First-principles data

[AM05] Hg3SeTe2 (P-3m1): cell volume per atom = 25.1 Å3/atom
[HSE06] Ga1 N2 Sc1 (R-3m, #166): calculated minimum direct band gap = 4.016 eV
[MACE-MPA-0 (machine-learned potential)] Nb1 Ni4 Si4 Zr1 (Cmmm, #65): formation energy per atom = -0.70 eV atom⁻¹
[LDA (VWN)] Ga1 Sb1 Ti6 (P-6m2, #187): density of electronic states g(E) within roughly 0.2 eV on either side of the Fermi level = 1.036 states/eV per atom
[PBE] Ag1 Ge1 Y1 (P-62m, #189): cell volume per atom = 21.1 Å3/atom
[optB88-vdW] galena (PbS) (Fm-3m, #225): cell volume per atom = 26.8 Å3/atom [experimental value: volume 26.06 Å³/atom (250 K, diffraction)]
[r2SCAN] Al1 Ga1 O3 (R-3c, #167): calculated minimum direct band gap = 3.843 eV [experimental value: Al1 Ga1 O3 (alloy, R-3c): band gap 6.45 eV (film, XPS energy-loss onset)]
[PBEsol] Cl6 Rb2 Sn1 (Fm-3m, #225), at 1 GPa: lattice parameter along the a axis = 9.894 Å, ρ = 3.445 g/cm3, mean nearest-neighbour distance = 2.673 Å, average Rb-site bond length (12 nearest neighbors) = 3.498 Å [experimental value: Cl6 Rb2 Sn1 (Fm-3m) at ambient pressure: a = 10.14 Å (powder X-ray diffraction)]
[PBEsol] Fe1 Li1 O4 Pd2 (C2/m, #12), +2% biaxial strain parallel to (010): cell volume per atom = 10.4 Å3/atom
[LDA] Zn2Ge (Fd-3m): density of electronic states g(E) within roughly 0.2 eV on either side of the Fermi level = 0.349 states/eV per atom
[r2SCAN+D3(BJ)] Se8 Sn3 Ti1 (C2/m, #12), -1% biaxial strain parallel to (100): maximum first-shell bond length around tin = 2.729 Å, lattice strain perpendicular to the (100) planes = 1.260 %
[PBEsol] Hf1 S1 Te1, 2D sheet, both in-plane lattice constants changed by -1% (remark: without LO-TO splitting): highest phonon wavenumber at q = 0 (without LO–TO splitting) = 302 1/cm
[PBEsol] NaCl-type ZnTe: cell volume per atom = 22.6 Å3/atom [experimental value: ZnTe (F-43m): volume 28.22 Å³/atom (diffraction)]
[PBE] NaVO2S (P4/mmm), on the lattice of NaTaO2S: magnetic moment = 0.00 μB/atom
[SevenNet-l3i5+D3(BJ) (machine-learned potential)] Br6 Pb1 Ti1 (P312, #149): Voigt–Reuss–Hill shear modulus = 3.74 GPa, Hill-averaged Young's modulus = 10.19 GPa, second-order elastic constant C11 = 20.99 GPa, second-order elastic constant C12 = 12.81 GPa, second-order elastic constant C13 = 5.52 GPa, second-order elastic constant C33 = 21.67 GPa
[r2SCAN] Al1 I3, 2D sheet, both in-plane lattice constants changed by +3%: strain-induced change in total energy = 11.06 meV/atom, average in-plane stress σ2D (+ tensile, − compressive) = 1.061 N/m
[HSE03] Ge1 O2 Si1 Sr6 (Pmma, #51), +2.4% biaxial strain parallel to (001): calculated energy band gap = 0.55 eV
[PBE] B1 Ga1 P2 (R3m, #160): calculated energy band gap = 0.41 eV
[r2SCAN] C1 Hf1 N3 Zr3 (Amm2, #38), -3.6% [001] uniaxial strain: cell volume per atom = 11.9 Å3/atom
[optB88-vdW] Mg2 Nb1 Te2 (P6_3/mmc, #194), with the lattice vectors of Mg2SbTe2: calculated energy band gap = 0.00 eV
[LAK] Ge1 Hf1 Si1 Zr1 (Pm, #6), -2% biaxial strain parallel to (001): density of electronic states g(E) within roughly 0.2 eV on either side of the Fermi level = 0.276 states/eV per atom
[TPSS] beta-quartz GeO2 (remark: doubtful: it includes the strain energy of another functional's geometry): formation energy per atom = -1.47 eV atom⁻¹ [experimental value: GeO2 (P3121): formation enthalpy -550 kJ/mol (298 K, thermochemical tables)]
[PET-OMAD-S (machine-learned potential)] Al2 As1 B6 P7 (P3m1, #156): lowest zone-centre optic mode frequency (negative when imaginary) = 55.42 1/cm
[PBE] CrTiZrN3 (Imm2), -1% biaxial strain in the (001) plane: density of electronic states g(E) within roughly 0.2 eV on either side of the Fermi level = 0.353 states/eV per atom, spin polarisation in the vicinity of the Fermi level = -13.18 %, largest on-site spin moment = 2.079 μ_B, strain-induced change in total energy = 3.143 meV/atom, ⟨σ∥⟩ (tension positive) = -4.879 GPa